Computed values

Q: What does PET-MAD-S 1.6 (machine-learned potential) give for the monoclinic Cu₂GeSe₃ (0 1 0) surface in Cc (6.0 Å film)?
A: The surface energy γ is 0.37 J/m^2.

Q: What does SevenNet-l3i5 (machine-learned potential) give for B20 AlPd?
A: The volume is 14.8 Å3/atom.

Q: What does PBEsol give for the rhombohedral Al₄CdPt (112̄0) surface in R3̄m (4.3 Å film)?
A: The mean nearest-neighbour (NN) spacing is 2.527 Å, the film thickness measured between the outermost atomic centers is 3.187 Å and the smallest interatomic separation is 2.429 Å.

Task: estimate the HSE06 result for a two-dimensional (2D) nanosheet of monoclinic SnGeSSe in Pm (1 layer).
Answer: calculated min. direct gap 1.947 eV

In the lab, SrSi (Cmcm) shows a formation enthalpy of -103.4 kJ/mol (powder, 298 K, Knudsen effusion mass spectrometry and weight loss).
Q: What does PBE+D4 give for orthorhombic SrSi in Cmcm (remark: doubtful: it includes the strain energy of another functional's geometry)?
A: The formation enthalpy is -0.44 eV per atom.

Q: What does PBE give for the tetragonal NbP (1 1 0) surface in I4₁md (7.1 Å film)?
A: The electron work function is 3.95 eV.

Q: What does PBE give for the trigonal ScInCu₂O₄ (112̄0) surface in P3̄m1 (5.0 Å film)?
A: The electron affinity is 3.95 eV.

Q: What does HSE06@PBE give for the rocksalt MgS (0 0 1) surface in Fm3̄m (12.9 Å film)?
A: The VBM depth below vacuum is 6.16 eV.

Q: What does MACE-MPA-0 (machine-learned potential) give for orthorhombic SnZrSrBaO₆ in Pmmm (remark: doubtful: the cell and its end members may not have kept one structure)?
A: The alloy formation enthalpy from the P4/mmm parent compounds Ba₂ZrSnO₆ and Sr₂ZrSnO₆ is 1.953 meV/atom.

Task: estimate the MACE-MPA-0 (machine-learned potential) result for monoclinic Cd₂MgSe₂S in P2₁.
Answer: arithmetic mean of the Voigt and Reuss shear moduli 15.17 GPa, modulus of elasticity (Hill average) 40.86 GPa, highest Γ-point phonon frequency of the simulation cell 300.4 cm^-1, alloy formation enthalpy from the Cmc21 parent compounds Cd₃Se₂S and Mg₃Se₂S 5.858 meV/atom, Poisson's ratio (Voigt–Reuss–Hill average) 0.346 and longitudinal sound velocity v_l (polycrystalline) 3.844 km/s

Q: What does PBE give for the orthorhombic HfWO₄ (1 0 0) surface in Pmn2₁ (9.1 Å film)?
A: The mean density of states in a window of roughly ±0.2 eV centred on E_F is 0.258 states/eV per atom.

Q: What does rev-vdW-DF2 give for a two-dimensional (2D) nanosheet of monoclinic PtSiSe₂TeS in Cm (1 layer) (remark: doubtful)?
A: The electron affinity is 5.08 eV.

Q: What does PBE give for trigonal B₆N₃AsP₂ in P31m?
A: The bulk modulus B is 203 GPa.

Experiment gives NaBr (Fm-3m) an electron affinity of 0.4 eV (experimental parameter quoted from the review by Poole et al.).
Task: estimate the AM05 result for the NaCl-type NaBr (1 1 0) surface (6.3 Å film).
Answer: electron affinity 1.80 eV

Task: estimate the LDA result for monoclinic HfSiN₂O in Cc (remark: doubtful).
Answer: harmonic mean of the directional hole effective masses 1.832 m0

Q: What does MACE-MPA-0 (machine-learned potential) give for the neutral V_B defect in tetragonal BAs in I4̄m2 (under -0.8% of biaxial strain in the (001) plane, 32-atom cell, B-rich)?
A: The formation enthalpy is 1.42 eV.

Task: estimate the PBE+D3(BJ) result for a sheet of rhombohedral Bi2Se3 in R-3m (3 layers).
Answer: VBM depth below vacuum 5.47 eV

Q: What does r2SCAN give for the Cl_S defect in a sheet of SnHfS₂Se₂ (12.5% Cl)?
A: The mean density of states in a window of roughly ±0.4 eV centred on E_F is 0.101 states/eV per atom.

Q: What does PBE give for a (100)-oriented film of TiTaSi₂ (about 7 Å thick (on the ordered crystal's own axes))?
A: The electron work function is 4.08 eV.

Q: What does r2SCAN give for Tl4Se3S in Fmm2?
A: The harmonic mean of the directional hole effective masses is 0.495 m0 and the alloy formation enthalpy from the I4/mcm parent compounds TlSe and TlS is 2.836 meV/atom.

Q: What does PBEsol give for the neutral Zn_Pd defect in rhombohedral Al₄ZnPd in R3̄m (24-atom cell)?
A: The mean density of states in a window of roughly ±0.4 eV centred on E_F is 0.307 states/eV per atom.

When SiO2 (amorphous) is measured, the electron affinity is 0.9 eV (298 K).
Q: What does LDA give for the β-cristobalite SiO₂ (1 1 0) surface in I4̄2d (10.6 Å film)?
A: The electron affinity is 4.66 eV.

Q: What does r2SCAN give for the (100) surface of LaScGe in I4/mmm (8.6 Å film)?
A: The electron work function is 3.07 eV.

Task: estimate the rev-vdW-DF2 result for a two-dimensional (2D) nanosheet of monoclinic WNbTe₄ in Cm (4 layers).
Answer: mean density of states in a window of roughly ±0.2 eV centred on E_F 0.513 states/eV per atom

In experiments on Al2O3 (phase not stated), the electron affinity is 1.92 eV.
Q: What does WC give for the α-Al₂O₃ (0001) surface (8.7 Å film)?
A: The electron affinity is 1.76 eV.

Q: What does PBE give for the neutral V_Al defect (site 2 of 2) in tetragonal Al₃BN₄ in P4̄2m (under +2.4% of biaxial strain in the (001) plane, 32-atom cell)?
A: The calculated largest gap near E_F is 2.301 eV and the calculated highest occupied to lowest unoccupied eigenvalue gap is 0.423 eV.

Task: estimate the PBE+rVV10L result for the (100) surface of C54 TiGe2 in Fddd (6.2 Å film) (remark: doubtful: it includes the strain energy of another functional's geometry).
Answer: surface energy γ 1.78 J/m^2

When ScNaSi2O6 (C2/c) is measured, the volume is 11.38 Å³/atom (diffraction).
Q: What does MACE-MPA-0 (machine-learned potential) give for ScNaSi₂O₆ pyroxene?
A: The volume is 11.8 Å3/atom.

Task: estimate the PBEsol result for the neutral V_Si defect (site 1 of 2) in orthorhombic Ti₃TaSi₄ in Pmmm (32-atom cell, from the pure elements).
Answer: formation enthalpy 2.28 eV

Q: What does PBEsol give for the rutile-type CrO₂ (1 0 0) surface (11.0 Å film)?
A: The surface energy γ is 1.14 J/m^2.

Task: estimate the PBEsol result for rhombohedral ZnCd₃TeS₃ in R3m.
Answer: conduction-band effective mass 0.10 m0

Task: estimate the PBE result for rocksalt AgBr.
Answer: highest Γ-point phonon frequency of the simulation cell 115.9 cm^-1